## Ta2NbC2 [R-3m], V substituting for Ta, 1 in 14
DFT (PBE) results
DOS within ~0.4 eV of EF: 0.364 states/eV per atom

## Hf3ZrSe8 [C2/m]
PBE+D3(BJ) results
unit-cell parameter a: 25.11 angstrom
cell length b: 3.724 angstrom
cell parameter along the c axis: 6.437 angstrom

## cubic CuRh2O4
PW91 results
DOS within ~0.4 eV of EF: 0.667 states/eV per atom
largest local spin magnetic moment μ_spin: 0.000 μB
observed: CuRh2O4 (tetragonally distorted spinel, I41/amd): ordered moment = 0.56 μB (powder, for Cu, 4 K, neutron scattering)

## InGa2AlO6 [R3], Ge substituting for Al, 1 in 4
DFT-LDA results
theoretical largest eigenvalue gap in the neighborhood of the Fermi level: 2.140 eV
theoretical ε(lowest unoccupied) − ε(highest occupied): 0.000 eV

## RhPd [P4/mmm], (110) surface, 7.7 Å film
DFT (PBE) results
DOS within ~0.2 eV of EF: 1.862 states/eV per atom

## Cd2Sn3O8 [C2/m], neutral Sn-on-Cd antisite defect (Sn_{Cd}), 26-atom supercell, referenced to the pure elements
DFT (PBE) results
ΔEf: 0.26 eV

## Ta2SSe3 [P3m1], I substituting for Se (site 3 of 3), 1 in 12
r2SCAN+D3(BJ) results
substitution energy E_sub: 0.01 eV

## VSnSe2S2, sheet
DFT-LDA results
remark: doubtful: the average over energy may be far from the value at the Fermi level itself, and can even change the other way
DOS within ~0.4 eV of EF: 0.467 states/eV per atom

## NiAs-type CrSb [P63/mmc], (11-20) surface, 4.0 Å film
DFT (PBE) results
work function: 5.11 eV

## PbCl2-type BaCl2, Te substituting for Cl (Te_{Cl}) (12-fold site), 6.25% Te doping
PBE+D3 results
theoretical largest eigenvalue gap in the neighborhood of the Fermi level: 2.974 eV
theoretical ε(lowest unoccupied) − ε(highest occupied): 0.429 eV

## LiCuS [P63/mmc], (11-20) surface, 9.7 Å film
r2SCAN+D3(BJ) results
electron affinity: 3.09 eV

## Cd4SSe3 [P3m1], neutral S self-interstitial (S_{i}), 32-atom supercell, referenced to the pure elements
DFT (PBEsol) results
ΔEf: 1.22 eV